## fct CoPt, biaxial ε∥ = +3%, (001) plane
PBEsol results
density of states within about 0.2 eV of the Fermi energy: 1.264 states/eV per atom
mean Fermi speed: 3.537 10⁵ m/s
DOS spin polarization near EF: -67.46 %
largest on-site spin moment: 1.883 Bohr magnetons
atomic orbital magnetic moment (most magnetic element): 0.092 Bohr magnetons
energy relative to the unstrained structure: 24.52 meV per atom
observed: CoPt (P4/mmm): ordered moment 1.7 μB (for Co, on a powder)

## orthorhombic Ti3Co2Cu2Al in No. 25
r²SCAN results
magnetization M: 0.12 μB per atom

## B8 MgTe, uniaxial strain ∥ [1-100]: +1%, transverse dimensions constant
r²SCAN results
orientationally averaged effective hole mass (harmonic average): 0.342 m_e
energy relative to the unstrained structure: 0.679 meV per atom
uniaxial stress (tension positive): 0.831 GPa

## tetragonal Ni2AgCuIn8 in No. 89
PBEsol results
density of states within about 0.4 eV of the Fermi energy: 0.441 states/eV per atom

## tetragonal Cu4NiCd in No. 123
PBEsol results
computed energy gap: 0.00 eV

## cubic ZrO2 in Fm-3m
SOGGA11 results
computed energy gap: 3.65 eV
observed: band gap 5.8 eV (cubic fluorite, indirect)

## B1 ZnO, +1.5% uniaxial deformation along [001]
HSE06 results
cell volume per atom: 9.8 Å3/atom
observed: unstrained ZnO (P63mc): volume 11.90 Å³/atom (293 K, diffraction)

## rhombohedral C4Cl3CoO4Ge in No. 146
PET-OMat-S+D3(BJ) (machine-learned potential) results
remark: without LO-TO splitting
top zone-centre optical mode: 2123 cm-1

## cubic RhCo3N in No. 221
PBEsol results
enthalpy of formation: 0.01 eV/atom

## Mo2Ga2C in P63/mmc
LDA results
density of states within about 0.2 eV of the Fermi energy: 0.418 states/eV per atom

## orthorhombic Mg5Cd3 in No. 65
r²SCAN results
enthalpy of formation: -0.08 eV/atom

## monoclinic InGa6P4Sb3 in No. 8, +1% uniaxial deformation along [010]
HSE06 results
photon energy at which the absorption coefficient reaches 10 μm⁻¹: 2.275 eV
R(589 nm): 35.45 %
refractive index n (λ = 589 nm): 3.910
extinction coefficient κ (λ = 589 nm): 0.346
refractive index n (λ = 193 nm): 1.353
extinction coefficient κ (λ = 193 nm): 2.817